DFT results

formula, symmetry, system, theory, result, measured
MnCo3, P63/mmc, -2% biaxial strain in the (0001) plane, PBEsol+DMFT, calculated band gap 0.00 eV, -
Sn8Ni7Cu, P-3m1, -, DFT-LDA, density of states within about 0.4 eV of the Fermi level 0.478 states/eV per atom, -
molybdenum dioxide, C2/m, -, GGA-PBEsol, volume 12.0 Å³ per atom, MoO2 (P21/c): volume 10.96 Å³/atom (diffraction)
IrHf2Ge2, P4/mbm, in the unit cell of Ta2IrGe2, BEEF-vdW, density of states within about 0.2 eV of the Fermi level 0.455 states/eV per atom, -
chalcopyrite CuGaS2, I-42d, -2.4% biaxial strain in the (110) plane, r²SCAN, "energy relative to the unstrained cell 11.47 meV/atom; mean in-plane stress, positive in tension -4.094 GPa", -
Sn2CdPbSe4, Imma, -, PET-OMat-S (machine-learned potential), formation energy -0.47 eV per atom, -
HgNa2SiSSe3, Cm, -, GGA-PBEsol, median energy of the optical transitions 4.708 eV, -
TlAuPdZr, F-43m, -, SevenNet-0 (machine-learned potential), volume 19.7 Å³ per atom, -
InAu6La2, Fm-3m, -, GGA-PBEsol, calculated band gap 0.00 eV, -
W3CrTa4N4, I4mm, under biaxial strain of +1.5% in the (001) plane, HSE, calculated band gap 0.00 eV, -
Rh5Cr, P4/mmm, -, PET-OMat-S (machine-learned potential), bulk modulus 238 GPa, -
IrHfSr2O6, C2/m, pressurized to 10 GPa, vdW-DF2, calculated band gap 0.00 eV, -
aluminum selenide, I41md, -, r²SCAN, electron effective mass 0.35 electron masses, -
ZnPtO3, Cmmm, -, r²SCAN, density 9.182 g/cm³; mean distance to the nearest neighbour 1.997 Å; lattice constant a 7.065 Å; lattice constant b 10.01 Å; lattice constant c 3.155 Å; mean distance from the Zn site to its 4 nearest neighbours 2.050 Å, -
HfZr2S2Te4, Cm, +1.2% biaxial strain in the (001) plane, SG4, density of states within about 0.2 eV of the Fermi level 0.206 states/eV per atom, -
MgCa2O3, Immm, -, HSE, formation energy -2.84 eV per atom, -
TlYbSe2, P63/mmc, -, GGA-PBEsol, static dielectric constant 22.7, -
AlTi2BaO6, Cm, -, TM, magnetic moment 0.10 μB per atom, -
Pt3Ta, Pmmn, -, HSE, elastic Debye temperature 293.3 K, -
SnHBr3, P63, -, rVV10, calculated band gap 2.47 eV, -
SnPt6Ti, P4/mmm, -, PET-OMat-S (machine-learned potential), shear modulus (Hill average) 74.94 GPa; Young's modulus (Hill average) 200.8 GPa; elastic constant C11 293.8 GPa; elastic constant C12 172.4 GPa; elastic constant C13 165.9 GPa; elastic constant C33 287.8 GPa, -
Ge2Bi2S2Te3, R3m, -, r²SCAN+rVV10, electron effective mass 0.24 electron masses, -
SnGe5Se5Te, P2/m, -, r²SCAN, formation energy -0.14 eV per atom, -
NbLuS4, C2/c, -, SevenNet-0 (machine-learned potential), shear modulus (Hill average) 20.22 GPa; Young's modulus (Hill average) 53.72 GPa; Poisson's ratio (Hill average) 0.329; longitudinal speed of sound in a polycrystal 3.926 km/s; transverse speed of sound in a polycrystal 1.984 km/s; elastic Debye temperature 238.7 K, -